Calculated properties

Compound  Symmetry  Case  Theory  Mean atomic volume [Å³/atom]  experiment
AlB2-type MgB<sub>2</sub>  P6/mmm  P = 20 GPa  WC  8.7  MgB2 (P6/mmm) at ambient pressure: volume 9.68 Å³/atom (diffraction)
tetragonal TaAl  P4/mmm  -  DFT (PBEsol)  16.4  -
Au  -  P = 6 GPa  DFT (r2SCAN)  17.2  Au (Fm-3m) at ambient pressure: volume 16.88 Å³/atom (293 K, diffraction)
tetragonal ZrSiO<sub>4</sub>  I4<sub>1</sub>/amd  P = 20 GPa  DFT (PBE)  10.3  ZrSiO4 (I41/amd) at ambient pressure: volume 10.90 Å³/atom (diffraction)
trigonal ordered In<sub>0.5</sub>Ga<sub>0.5</sub>P  P3m1  +3.6% uniaxial strain parallel to [0001]  GFN1-xTB (tight binding)  24.6  -
rock-salt AgBr  -  -  MACE-MPA-0 (machine-learned potential)  25.0  volume 24.07 Å³/atom (diffraction)
hexagonal Ti  P6/mmm  -  PET-MAD-S 1.6 (machine-learned potential)  17.1  Ti (P63/mmc): volume 17.66 Å³/atom (diffraction)
cubic SrF<sub>2</sub>  Fm-3m  -  PET-OMat-S (machine-learned potential)  16.8  volume 15.54 Å³/atom (diffraction)
orthorhombic Nb<sub>2</sub>IrCu  Pmm2  -  DFT (PBEsol)  15.1  -
C15 TaV<sub>2</sub>  -  P = 6 GPa  DFT (PBEsol)  14.2  TaV2 (Fd-3m) at ambient pressure: volume 15.29 Å³/atom (diffraction)
tetragonal BAlP<sub>2</sub>  P-4m2  -  DFT (PBEsol)  15.7  -
hexagonal TaC  P-62m  -  MACE-MPA-0 (machine-learned potential)  12.2  TaC (Fm-3m): volume 11.04 Å³/atom (diffraction)
trigonal ordered In<sub>0.5</sub>Sc<sub>0.5</sub>N  P3m1  -  PET-MAD-S 1.6 (machine-learned potential)  15.0  -
rhombohedral TiMoC  R3m  -  SevenNet-l3i5 (machine-learned potential)  12.7  -
AlN  -  P = 5 GPa  AM05  10.3  AlN (P63mc) at ambient pressure: volume 10.43 Å³/atom (diffraction)
thortveitite-type Sc<sub>2</sub>Si<sub>2</sub>O<sub>7</sub>  -  -  DFT (PBEsol)  11.5  volume 11.47 Å³/atom (diffraction)
Cu2O  Pn-3m  +1.5% biaxial strain in the (001) plane  DFT (LDA)  12.4  unstrained Cu2O (Pn-3m): volume 12.97 Å³/atom (diffraction)
trigonal ordered AlP<sub>0.5</sub>As<sub>0.5</sub>  P3m1  biaxial ε<sub>∥</sub> = -2.4%, (11-20) plane  DFT (r2SCAN)  21.1  -
bcc Na  -  b.c.c. input cell  PET-OMAD-S (machine-learned potential)  36.2  volume 37.98 Å³/atom (78 K, diffraction)
phi-AgIn2  I4/mcm  at 1 GPa  DFT (PBE)  23.3  AgIn2 (I4/mcm) at ambient pressure: volume 22.17 Å³/atom (diffraction)
trigonal AgCuSn<sub>2</sub>  P-3m1  -  DFT (PBEsol)  20.4  -
zinc-blende AlP  F-43m  -1% biaxial strain in the (001) plane  DFT (r2SCAN)  20.3  -
zinc-blende BeS  F-43m  -  MS2  14.2  -
tetragonal CuZnO<sub>2</sub>  I-42d  -  DFT (r2SCAN)  11.6  -
InP  -  biaxial ε<sub>∥</sub> = +1.5%, (111) plane  Vashishta (force field)  25.7  unstrained InP (F-43m): volume 25.27 Å³/atom (diffraction)
tetragonal NbTiMo  I4mm  -  RPBE  17.2  -
L12 AgPt<sub>3</sub>  Pm-3m  -  DFT (PBEsol)  15.3  volume 14.83 Å³/atom (diffraction)
galena (PbS)  Fm-3m  -  DFT (LDA)  24.9  volume 25.98 Å³/atom (200 K, diffraction)
Mg2Si  Fm-3m  -  DFT (LDA)  20.5  volume 21.22 Å³/atom (diffraction)
trigonal ordered ZnS<sub>0.5</sub>Te<sub>0.5</sub>  P3m1  biaxial ε<sub>∥</sub> = +3%, (0001) plane  PET-OMat-S (machine-learned potential)  25.9  -
ZnO  F-43m  +2% biaxial strain in the (001) plane  PET-OMAD-S+D3(BJ) (machine-learned potential)  11.7  unstrained ZnO (P63mc): volume 11.80 Å³/atom (diffraction)
rhombohedral Li<sub>5</sub>Zn<sub>2</sub>  R-3m  -  DFT (PBEsol)  15.5  -